Simulation summary

crystal; symmetry; system; theory; remark; result; observed
PdPt6Ca3B2; C2/m, monoclinic; Va_B^{0}, 36 atoms per supercell; HSE; -; D(E) averaged from about 0.4 eV below to about 0.4 eV above EF 0.274 states/eV per atom; -
Nb2BaO6; C2/m, monoclinic; (110) face, 10.8-Å-thick slab; DFT-LDA; -; calculated bandgap 3.75 eV; bulk Nb2BaO6 (C2221): band gap 3.77 eV (powder, diffuse reflectance)
Sr3NBi; Pm-3m, cubic; P_N, 1 out of 7; HISS; -; "calculated largest spacing between adjacent energy levels near the Fermi level 1.223 eV; calculated energy gap between occupied and unoccupied states 1.223 eV"; Sr3NBi (Pm-3m): optical gap 0.89 eV (at an unstated temperature, by diffuse reflectance, on a powder)
MgCa5S6; C2/m, monoclinic; -; r²SCAN; -; volume 22.2 Å³/atom; -
GaPdNb6; Pm-3, cubic; C_i^{0}, 32 atoms per supercell; GGA-PBEsol; -; D(E) averaged from about 0.4 eV below to about 0.4 eV above EF 1.035 states/eV per atom; -
Mg2Sn2PAs3; C2; Te substituting for P, 1 in 4; HSE; doubtful: it includes the strain energy of another functional's geometry; energy of substitution 0.74 eV; -
Ga2CuLaMg; I-4m2, tetragonal; -; GGA-PBEsol; -; "elastic stiffness c33 106.3 GPa; elastic stiffness c44 51.41 GPa; Poisson's ratio (Voigt–Reuss–Hill average) 0.260; aggregate compressional wave velocity VP 4.614 km/s; polycrystalline transverse sound velocity 2.628 km/s; Debye temperature from elastic wave velocities 321.1 K"; -
ZrHf2S2Se4; -; Va_Hf^{0} in a sheet, 27 atoms per supercell; TASK; doubtful: the cell, or its vacuum, may be too small for this result; ionization energy 6.34 eV; -